First-principles data

In experiments on AsLa (Fm-3m), the volume is 28.72 Å³/atom (diffraction). PET-OMAD-S (machine-learned potential) gives B1 AsLa a volume of 28.9 Å³ per atom.
r2SCAN meta-GGA predicts that Mg3PCl3 [Pm] has a static dielectric constant of 5.6.
AM05 gives C2N4NbZr5 [Amm2, #38] a density of states within about 0.4 eV of the Fermi level of 0.539 states/eV per atom.
DFT (PBEsol) predicts that Ta2V3W [R-3m, #166] has a phonon-limited resistivity at 300 K of 15.7 μΩ cm.